Computed values

Compound  Symmetry  System  experiment  Functional  Remark  Computed band gap [eV]
BrIn2P  Pmn2_1  2D form, number of layers: 2  -  PBE+rVV10L  doubtful: the k-points may have missed a band edge, or a crossing of bands  0.4
ordered Sn0.25Si0.25Ge0.5O2  P2  -  -  DFT-HSE06  -  4.1
ordered Zr0.5Ti0.5Si  Pmc2_1  (010) face, 10.3 Å thick film  -  DFT-r2SCAN  -  0.0
NbS4Sn  P2/m  -  -  rev-vdW-DF2  -  0.0
BaSr2Ti3O9  P-3m1  -  -  DFT-PBE  -  1.8
CdI2-type HfS2  -  2D form, thickness 1 layer  HfS2 (P-3m1): band gap 1.96 eV (n-type)  DFT (LDA)  -  1.1
chalcopyrite AlCuTe2  -  -  band gap 2.06 eV  WC  -  1.0
NaNbO3  R3c  -  NaNbO3 (Pbcm): band gap 3.78 eV (295 K, spectroscopic ellipsometry)  HSE06@PBE  -  4.6
BiSbSeTe2  R3m  -  -  DFT (LDA)  doubtful: the gap is so narrow that the bands may be crossed or inverted  0.1
ordered WGe0.5Si1.5  Imma  -  -  DFT-PBE  -  0.0
AsPSnZn  Cc  (010) face, 4.1 Å thick film  -  HSE03  -  1.4
CoHfSi  -  slab model of the (110) surface, film thickness ~8 Å, plane indexed on the ordered lattice, Fe replacing the outermost Co atoms  -  DFT-PBE  -  0.0
CoNiSi2  -  (110) film, about 9 Å thick ({110} on the underlying tetragonal axes), with Cu for the outermost Co  -  DFT-PBEsol  -  0.0
GeHg2O4  Fddd  2D form, thickness 1 layer  -  PBE+D3(BJ)  -  2.5
MnO3V  R32  -  -  DFT-PBEsol  -  0.0
wurtzite InN  -  (11-20) face, 3.5 Å thick film  bulk InN (P63mc): band gap 0.7 eV (photoluminescence)  DFT-HSE06  -  2.0
GeSiTi  Fdd2  (110) face, 8.5 Å thick film  -  DFT-PBEsol  -  0.0
GeSb2Se2SnTe3  Cm  -  -  rSCAN  doubtful: so small a gap may close between the k-points  0.0
ordered TlSe0.5S0.5  Ima2  -  -  optB86b-vdW  -  0.4
ordered Si0.5Ge0.5  P-6m2  (11-20) face, film thickness: 9.8 Å, termination: H  Si0.5Ge0.5 (alloy, amorphous): optical gap 1.43 eV (film, hydrogenated a-Si,Ge:H, about 50 at.% Ge, magnetron sputtered, Tauc plot)  GLLB-SC  -  1.9
AsCaFe2P  I4mm  (100) face, 5.8 Å thick film  -  DFT (LDA)  doubtful  0.0
ordered LiTa0.5Nb0.5O3  R3  -  -  DFT (LDA)  -  3.5
CsRbH2  R-3m  (11-20) surface, 10.7 Å film  -  DFT-PBEsol  -  1.9
Li2O2Pd  Immm  (010) face, 5.7 Å thick film  -  DFT-PBEsol  -  1.1